Simulation summary

Calculations on Sr2LaFeO6 in Fm-3m with WC (remark: not the ground state) yield a calculated band-gap energy of 0.41 eV.
With optB86b-vdW, we obtain for Bi substituting for Ru in RuB in P-6m2 (1 in 18) (remark: doubtful: it includes the strain energy of another functional's geometry) a substitution energy of 6.53 eV.
Calculations on the (100) surface of Fr2RbNbTe4 in I-42m (thickness t = 9.2 Å) with PBEsol (remark: doubtful: the cells may differ in a second way, such as a distortion that only some of them made, so their differences needn't come from the stated change) yield an E_surf of 0.13 J m⁻².
With PBEsol, we obtain for a (11-20) film of NbRuCo (≈8 Å thick, Co → Al substitution at the outermost Co sites) a mean distance to the closest neighbouring atom of 2.480 Å, a z_max − z_min of the atomic positions of 7.858 Å and a nearest-neighbour separation between a substitutional atom and the host film of 2.562 Å.
With r²SCAN-L, we obtain for Ga3NAsSb in Cm a density of electronic states g(E) within roughly 0.4 eV on either side of the Fermi level of 0.105 states/eV per atom.
With HSE06, we obtain for the (001) surface of RbTlAu2I4 in I222 (thickness t = 13.0 Å) a mean distance to the closest neighbouring atom of 2.837 Å, a distance between the top and bottom atomic planes of the slab of 12.77 Å and a minimum interatomic distance of 2.576 Å.
Calculations on a nitrogen-for-tellurium substitution (N(Te)) (site 2 of 2) in ScTe in P6_3/mmc (1-in-16 replacement) with PBEsol yield a density of electronic states g(E) within roughly 0.4 eV on either side of the Fermi level of 0.625 states/eV per atom.
Calculations on a sodium-for-magnesium substitution (Na(Mg)) in Mg2RuH4 in Cmcm (1-in-16 replacement) with r2SCAN yield a substitution energy of 1.55 eV.
Calculations on a neutral La-on-Co antisite in LaCoSb2 in P4/nmm (32-atom cell, from the pure elements) with PET-OMat-S (machine-learned potential) yield a formation energy of 1.82 eV.
Calculations on Ac4Cu4O4Se3S in I4mm with HSE06 yield an energy relative to the composition-weighted average of AcCuOS and AcCuOSe in their P4/nmm forms of 0.443 meV atom⁻¹.
With OFR2, we obtain for NiPd5InSn in Amm2 a density of electronic states g(E) within roughly 0.4 eV on either side of the Fermi level of 0.736 states/eV per atom.
Calculations on the (110) surface of W4Mo3 in C2/m (13.0 Å film) with r2SCAN yield a work function φ of 4.54 eV.
With PBEsol, we obtain for the (010) surface of MgCuInTe3 in Cm (thickness t = 4.4 Å) an electron affinity χ of 3.68 eV.
Calculations on the (101) surface of Ba3Lu2O6 in I4/mmm (thickness t = 4.2 Å) with HSE06 yield a VBM depth below vacuum of 4.83 eV.
With r2SCAN, we obtain for OsRh4 in C2/m a density of electronic states g(E) within roughly 0.4 eV on either side of the Fermi level of 1.141 states/eV per atom, a Hill-averaged shear modulus G_H of 180.6 GPa, a Young's modulus (Voigt–Reuss–Hill average) of 452.9 GPa, a Hill-averaged Poisson ratio of 0.254, a longitudinal wave velocity of the polycrystalline aggregate of 6.146 km/s and an aggregate shear-wave velocity V_S of 3.529 km/s.
With PBEsol, we obtain for a (110) film of ordered Hg0.5Zn0.5S (with a thickness of about 8 Å, orientation given in the ordered crystal's own axes) an electron affinity χ of 4.41 eV.
Calculations on a neutral gallium monovacancy (V(Ga)) (site 1 of 3) in Y4PtGa3 in P1 (32 atoms/cell) with r2SCAN yield a largest displacement magnitude among host-lattice atoms of 0.116 Å.
With HSE12s, we obtain for the (10-10) surface of Sc4RhPt2Zn in R-3m (thickness t = 5.3 Å) a density of electronic states g(E) within roughly 0.2 eV on either side of the Fermi level of 0.626 states/eV per atom.
Calculations on the (001) surface of NaAsS2 in C2/c (11.0 Å film) with HSE12 yield a calculated band-gap energy of 2.20 eV. As measured, bulk NaAsS2 (P21/c) has a band gap of 2.23 eV.
With PBEsol, we obtain for the (101) surface of Sr4IrAu in P4/mmm (thickness t = 12.7 Å) an E_surf of 0.47 J m⁻².
With PBEsol, we obtain for VNi2Al in P4/mmm a density of electronic states g(E) within roughly 0.2 eV on either side of the Fermi level of 0.926 states/eV per atom and a mean Fermi speed of 3.216 10⁵ m/s.
Calculations on a gold-for-nickel substitution (Au(Ni)) (site 3 of 3) in CrNi7 in P-6m2 (1-in-21 replacement) with r2SCAN yield a density of electronic states g(E) within roughly 0.4 eV on either side of the Fermi level of 1.291 states/eV per atom, a spin polarization around the Fermi energy of -32.32 %, a net spin magnetisation per cell of 21.13 μB and a highest spin moment of any atom of 2.799 μB.
Calculations on CaAu2Zn2Ga2 in R-3m with PBEsol yield a density of electronic states g(E) within roughly 0.4 eV on either side of the Fermi level of 0.365 states/eV per atom.
With PBEsol, we obtain for the (100) surface of V4NiGa in Cmmm (thickness t = 3.9 Å) a calculated band-gap energy of 0.00 eV.
Calculations on the (001) surface of FrSnTe3 in P-1 (7.1 Å film) with HSE06 yield an E_surf of 0.22 J m⁻².
With LDA, we obtain for an antimony-for-sulfur substitution (Sb(S)) in SO3 in P2_1/c (25% Sb substitution) a calculated widest gap in the density of states around E_F of 2.186 eV and a calculated electronic gap between occupied and empty levels of 0.109 eV.
Calculations on the (11-20) surface of K2AgCoH6 in P-3m1 (thickness t = 8.4 Å) with r²SCAN+rVV10 yield a VBM depth below vacuum of 3.79 eV.
With PET-OMat-S (machine-learned potential), we obtain for the (311) surface of Cu3Au-type VPt3 (thickness t = 4.7 Å) an E_surf of 1.84 J m⁻².
With r2SCAN, we obtain for MnAu6Cd2 in C2/m (remark: not the ground state) a magnetization M of 0.48 μB/atom.
Calculations on a neutral indium interstitial (In(i)) in Sr9In3O2 in P-3m1 (28 atoms/cell) with PBEsol yield a density of electronic states g(E) within roughly 0.4 eV on either side of the Fermi level of 0.862 states/eV per atom.
Calculations on the (100) surface of CaPb4S5 in Immm (thickness t = 8.3 Å) with PBEsol yield a VBM depth below vacuum of 4.50 eV.
With r²SCAN+SOC, we obtain for the (100) surface of Ca4Sb2N in I4/mmm (4.7 Å film) (remark: doubtful) a density of electronic states g(E) within roughly 0.2 eV on either side of the Fermi level of 0.921 states/eV per atom.